Calculated properties

HSE run on Mo2VSe6 in C2/m finished: largest spin moment on one atom = 1.152 μB
HSE run on Cu₄O₃ in #141 finished: largest spin moment on one atom = 0.694 μB [observed: ordered moment = 0.46 μB (single crystal, for Cu, single-crystal neutron diffraction)]
LDA run on MnAsS₄ in #12, magnetic moments in a 120° spiral finished: largest spin moment on one atom = 2.149 μB, energy relative to the parallel start = 48.04 meV per Mn atom
HSE run on NaCrS₂ in #164 finished: largest spin moment on one atom = 2.957 μB [observed: NaCrS2 (R-3m): ordered moment = 2.48 μB (for Cr, powder neutron diffraction)]
rev-vdW-DF2 run on MnSe in #164 finished: largest spin moment on one atom = 3.645 μB, median energy of the optical transitions = 2.949 eV
r²SCAN run on SrMnSn in P4/nmm, at 1.5 GPa finished: largest spin moment on one atom = 4.113 μB
MS1 run on Ru₂Ir₉Co in #123 (remark: doubtful) finished: largest spin moment on one atom = 1.774 μB
GGA-PBEsol run on KFeO₆Br in #149, under 5 GPa pressure finished: largest spin moment on one atom = 1.618 μB
PBE0 run on CdMnSe₂ in #8, +0.8% biaxial strain parallel to (001) finished: largest spin moment on one atom = 4.475 μB
BEEF-vdW run on CoSnO3 in R-3, -2% uniaxial strain along [0001] finished: largest spin moment on one atom = 2.613 μB, energy relative to the unstrained cell = 2.460 meV/atom, uniaxial stress, positive in tension = -3.078 GPa
HSE run on BaCu₃O₄ in #65, -1.5% uniaxial deformation along [100] (remark: doubtful) finished: largest spin moment on one atom = 0.646 μB
HSE run on RaMnTeO₆ in #149, under 4 GPa pressure finished: largest spin moment on one atom = 2.915 μB
HSE run on Li2UO3 in C2/m finished: largest spin moment on one atom = 1.608 μB
LDA run on Na₂MnSnS₄ in #82, cell parameters taken from Na₂MnSnSe₄ finished: largest spin moment on one atom = 3.951 μB
SOGGA run on Li₂MnCl₄ in #121, +2.4% biaxial strain parallel to (001) finished: largest spin moment on one atom = 4.330 μB, magnetocrystalline anisotropy (positive for an easy axis) = -0.002 meV/atom, magnetocrystalline anisotropy per volume (positive for an easy axis) = -0.011 MJ/m³, orbital moment of the most magnetic element = 0.003 μB, energy relative to the unstrained cell = 0.557 meV/atom, mean in-plane stress, positive in tension = 0.197 GPa
GGA-PBEsol run on Ca2OsBiO6 in R-3, -3% biaxial strain in the (0001) plane, other dimensions held finished: largest spin moment on one atom = 1.903 μB, energy relative to the unstrained cell = 29.06 meV/atom, mean in-plane stress, positive in tension = -12.83 GPa